First-principles data

According to vdW-DF-cx, AlFeLa₂O₆ (P4/mmm) (P = 5 GPa) (remark: doubtful) has a highest spin magnetic moment among all atomic sites of 2.194 μ_B.
According to DFT (r2SCAN), TiMnLa₂O₆ (Fm3̄m) has a highest spin magnetic moment among all atomic sites of 3.926 μ_B.
At the DFT (LDA) level, MnCl₂ (P3̄m1) (remark: not the ground state) shows a highest spin magnetic moment among all atomic sites of 4.453 μ_B.
At the rev-vdW-DF2 level, FeCuSeTe (Pmm2) shows a highest spin magnetic moment among all atomic sites of 2.834 μ_B.
At the DFT (r2SCAN) level, CoLi₃P₂O₈ (P2₁/m) shows a highest spin magnetic moment among all atomic sites of 3.060 μ_B.
According to LAK, In₂AgCoBa (I4mm) (remark: doubtful) has a highest spin magnetic moment among all atomic sites of 1.899 μ_B.
According to DFT (LDA), NiAs-type MnSe has a highest spin magnetic moment among all atomic sites of 3.825 μ_B.
According to PBE0, KMnH3 (Pm-3m) (on the lattice of RbMnH3) has a highest spin magnetic moment among all atomic sites of 4.392 μ_B.
According to DFT-PBEsol, sidorenkite (MnNa₃CPO₇) (+1.6% axial strain in the [010] direction) has a highest spin magnetic moment among all atomic sites of 4.377 μ_B, a ΔE vs. the undeformed cell of 0.659 meV per atom and a σ (uniaxial, tension positive) of 1.249 GPa.
According to hybrid DFT (HSE06), CrNaO₂ (C2/m) has a highest spin magnetic moment among all atomic sites of 2.492 μ_B.
At the DFT-PBE level, Fe₃RuSc₂ (P6₃/mmc) shows a highest spin magnetic moment among all atomic sites of 1.660 μ_B.
At the DFT-PBE level, BiGaFe₆ (P6̄m2) shows a highest spin magnetic moment among all atomic sites of 2.457 μ_B.
According to DFT-PBEsol, Sc2FeO3S (P-6m2) has a highest spin magnetic moment among all atomic sites of 3.110 μ_B.
According to r2SCAN+rVV10, Cr₂OSI₂ (Pmm2) (P = 2 GPa) has a highest spin magnetic moment among all atomic sites of 3.089 μ_B.
At the optB88-vdW level, full-Heusler SnCo₂Ti shows a highest spin magnetic moment among all atomic sites of 1.012 μ_B, a Poisson's ratio (Voigt–Reuss–Hill average) of 0.317, a vL (polycrystal) of 5.726 km s⁻¹, a S-wave velocity of the polycrystalline material of 2.964 km s⁻¹ and a ΘD (elastic) of 409.0 K. As measured, it has an ordered moment of 1.03 μB (for Co, Moment per Co).
At the PBE+U level, Zn₃Ru₈Eu (I4₁/amd) shows a highest spin magnetic moment among all atomic sites of 6.630 μ_B.